Simulation summary

Compound	Symmetry	Case	Theory	Remark	Result	lab value
Ge3Si	Cm	-1.5% biaxial strain in the (001) plane	DFT-PBEsol	-	lattice constant a 12.96 Å; lattice constant b 3.920 Å; lattice constant c 11.32 Å; density 4.699 g/cm³; mean distance to the nearest neighbour 2.393 Å; shortest distance from Ge to its first shell of neighbours 2.381 Å	-
Pd₂Cu₃	P4/mmm	-	PET-OMat-S (machine-learned potential)	-	formation energy -0.1 eV per atom	-
Hg₄Sn₂S₄TeSe	Amm2	-	DFT-PBEsol	-	calculated band gap 0.0 eV	-
W₄N₃	I4/mmm	-	DFT-PBE	-	calculated band gap 0.0 eV	-
HfNb5N6	P-6m2	-	DFT-PBE	-	density of states within about 0.4 eV of the Fermi level 0.239 states/eV per atom	-
ordered Ta₀.₂₅Nb₀.₇₅P	Pm	-	DFT-PBE	-	lattice constant a 6.384 Å; lattice constant b 3.337 Å; lattice constant c 6.589 Å; density 7.030 g/cm³; mean distance to the nearest neighbour 2.452 Å; β of the conventional cell 100.9 °	-
NaAlTe₂	I4/mcm	+1.5% uniaxial strain along [100]	SCAN	-	energy relative to the unstrained cell -0.015 meV/atom; uniaxial stress, positive in tension -0.130 GPa	-
Ti3Sn	Cmcm	+2% uniaxial strain along [010]	LAK	-	density of states within about 0.2 eV of the Fermi level 0.801 states/eV per atom	-
δ-AuSn	-	at 4 GPa	DFT-PBEsol	-	volume 22 Å³ per atom	AuSn (P63/mmc) at ambient pressure: volume 22.35 Å³/atom (diffraction)
L21 FeCo₂In	-	at 9 GPa	DFT-r2SCAN	-	magnetic moment 1.3 μB per atom	-
ordered ZrGa₁.₅Al₁.₅	I4̄m2	+1.6% biaxial strain in the (001) plane	PET-OMAD-S (machine-learned potential)	-	energy relative to the unstrained cell 4.835 meV/atom; mean in-plane stress, positive in tension 2.853 GPa	-
TaTiSi₂	Pmc2₁	-	DFT-PBE	doubtful	density of states at the Fermi level 0.447 states/eV per atom	-
In₄AlP₂Sb₃	R3m	-	DFT-PBE	-	lowest optical phonon at the zone centre (negative if imaginary) 27.00 cm⁻¹	-
GeSe	-	2D sheet, +3% biaxial strain in its plane	PET-OMat-S (machine-learned potential)	doubtful: it relaxed to a cell whose proportions differ from the given one's by over 8%	energy relative to the unstrained cell 10.51 meV/atom; mean in-plane stress, positive in tension 1.188 N/m	-
ordered Hf₀.₇₅Zr₀.₂₅O₂	Amm2	+1.8% shear strain between [010] and [100]	DFT-PBE	-	mean distance to the nearest neighbour 2.074 Å; shortest distance from O to its first shell of neighbours 2.071 Å; longest distance from O to its first shell of neighbours 2.082 Å	-
Co2GeSi	P4/mmm	at 8 GPa	LDA (VWN)	-	density of states within about 0.2 eV of the Fermi level 0.759 states/eV per atom; mean Fermi velocity 2.777 10⁵ m/s; spin polarisation near the Fermi level 2.05 %; largest spin moment on one atom 0.275 μB	-